First-principles data

Calculations on TiSeS in P-3m1 with r2SCAN+D4 yield a formation energy of -1.42 eV/atom. With r2SCAN+rVV10, we obtain for rhombohedral NaIrS₂ in R3̄m a G of 45 GPa and a Young's modulus E of 113 GPa. Calculations on the (100) face of orthorhombic TiNi₁₄Si in Amm2 with r2SCAN (remark: on the second side of (100), next to Ni) yield a r²SCAN barrier height E_b for dissociative chemisorption of gaseous NH₃ of 0.44 eV, a r2SCAN NH₃* dissociation barrier of 1.07 eV, an E_TS(NH₃ dissociation, r²SCAN) of 0.44 eV and an adsorption energy ΔE_ads of NH₃ dissociated into neighboring fragments, calculated with r2SCAN of -0.85 eV. With r2SCAN+D4, we obtain for trigonal Bi₄Sb₂Te₃ in P3̄m1 a mass density of 7.88 g/cm^3, a formation energy with respect to competing phases of 5 meV per atom and a DOS at the Fermi level of 0.06 per eV per atom. With r2SCAN, we obtain for rhombohedral AgNbO₃ in R3̄ a compression modulus of 108 GPa. Calculations on Cs4NaSnWO3F9 in P21/m with r2SCAN yield a calculated direct gap E_g^dir of 4.25 eV. Calculations on RbSeS in C2/c with r2SCAN+rVV10 yield a volume per atom of 31.5 Å^3/atom. With PBEsol, we obtain for CaFe2P2 in I4/mmm a G of 96 GPa and a Young's modulus E of 225 GPa. Calculations on rhombohedral Ga₃AsS₃ in R3m with r2SCAN yield a volume per atom of 21.6 Å^3/atom. Calculations on InSn2S6 in P-3m1 with r2SCAN+rVV10 yield a mass density of 4.40 g/cm^3, a formation energy with respect to competing phases of 132 meV per atom, an atomisation energy per atom of 3.55 eV/atom and a DOS at the Fermi level of 0.43 per eV per atom. Calculations on Ba2AlNbO6 in Fm-3m with HSE06 yield a formation energy of -3.03 eV/atom. Calculations on the (101) face of orthorhombic Hf₂Zr₄AgHg in Pmmm with r2SCAN+rVV10 yield a surface formation energy of 2.17 J m-2. Calculations on rhombohedral Li₆Sr₂PbO₆ in R3̄ with PBEsol yield an area-weighted mean surface energy from the Wulff construction of 0.45 J m-2, an area fraction of the dominant facet family in the Wulff shape of 96 %, a flatness of the Wulff polyhedron of 1, an elongation ratio of the Wulff shape of 1.27, a sphericity of the Wulff shape of 0.81 and an E_form (5 nm NP) of -1.901 eV/atom. With RPBE, we obtain for the (001) face of tetragonal HfSiAs in P4/nmm (slab: large) a RPBE adsorption energy of O of 0.26 eV, a *OH adsorption energy ΔE from RPBE of 0.33 eV and a RPBE adsorption energy difference ΔE_O − ΔE_OH of -0.07 eV. With r2SCAN+U, we obtain for the V_{O}[0] defect in rhombohedral WTeO₆ in R3̄ a M_tot(with vacancy) − M_tot(pristine) of 0.00 Bohr magnetons. With r2SCAN+D4, we obtain for monoclinic ordered Ge₀.₅Si₀.₅Se₂ in P2₁ a compression modulus of 15 GPa. Calculations on ZrOsB in Pmma with r2SCAN yield a total magnetic moment per atom of 0.00 μB per atom. Calculations on tetragonal LiGeBO₄ in I4̄ with HSE06 yield a calculated direct gap E_g^dir of 7.06 eV and a calculated energy gap including spin-orbit interaction of 6.78 eV. Calculations on a neutral Se vacancy in LiCa2AlAs2Se in P2/m with r2SCAN yield a M_tot(with vacancy) − M_tot(pristine) of 0.00 Bohr magnetons. With r2SCAN, we obtain for tetragonal Ba₂SrO(O₂)₂ in I4/mmm a formation energy of -2.26 eV/atom. Calculations on Ba2SrMoO6 in P21/c with r2SCAN yield an energy to create one oxygen vacancy on a crystal facet of 4.17 eV. Calculations on rhombohedral BiCd₂Te₄ in R3̄m with r2SCAN+rVV10 yield a formation energy of -0.24 eV/atom. Calculations on the (101̄3) face of trigonal Pt₃AgSn₄ in P3̄m1 with r2SCAN yield an E_vac − E_F of 4.56 eV. Calculations on Fe2MnGe in Cmcm with r2SCAN yield a mass density of 7.82 g/cm^3, a formation energy with respect to competing phases of 59 meV per atom, an atomisation energy per atom of 4.17 eV/atom and a DOS at the Fermi level of 0.70 per eV per atom. Calculations on LiNbO3-type FeGaO3 in R3c with a learned potential, on slabs that it relaxed and DFT didn't yield a mean surface energy γ of the equilibrium morphology (slabs relaxed by ML force field, not by DFT) of 1.68 J m-2, a relative area of the predominant {hkl} family on the equilibrium crystal shape (ECS), from MLIP-optimized slabs without DFT reoptimization of 33 %, a flatness of the Wulff construction from slabs optimized with a machine-learned interatomic potential and not with DFT of 1.14, an equilibrium crystal shape (ECS) elongation from MLFF-relaxed slabs without DFT relaxation of 1 and a Wulff shape sphericity (MLIP-relaxed slabs, no DFT relaxation) of 0.96. With HSE06, we obtain for orthorhombic Hf₃O₃N₂ in Cmcm a calculated direct gap E_g^dir of 4.74 eV. When La2O3 (P-3m1) is measured, the band gap is 5.4 eV (single crystal, optical absorption edge) and the density is 6.51 g/cm³ (approximate). When La2O3 (C-form, Ia-3) is measured, the optical gap is 5.6 eV (film, onset of strong absorption, UV absorption edge). With PBE0, we obtain for hexagonal La2O3 in P-3m1 a calculated direct gap E_g^dir of 6.15 eV, a calculated energy gap including spin-orbit interaction of 6.01 eV and a mass density of 6.62 g/cm^3. Calculations on cubic Y₃Cu₃Sb₄ in I4̄3d with HSE06 yield a calculated band gap E_g of 0.63 eV. With r2SCAN+rVV10, we obtain for BAs3O6 in P21 an electron self-trapping energy of 0.81 eV, a separation between the self-trapped electron level and the bottom of the conduction band of 3.21 eV and an energy gain from electron self-localization on a metal or metalloid atom of 0.81 eV. Calculations on Ca4Bi6O13 in Amm2 with r2SCAN yield a compression modulus of 64 GPa. With r2SCAN+rVV10, we obtain for interstitial Ag in HgIn2TiS6 in I41/amd (remark: may include the filling of a band) a binding energy for single-Ag insertion of 0.96 eV. Experiment gives Zr2N2S (P63/mmc) an optical gap of 2.9 eV (film, nanostructure, 99 nm, ellipsometry). Calculations on β-Zr₂N₂S with HSE06 yield a calculated direct gap E_g^dir of 2.61 eV, a calculated energy gap including spin-orbit interaction of 1.42 eV, a mass density of 5.59 g/cm^3 and a formation energy with respect to competing phases of -177 meV per atom.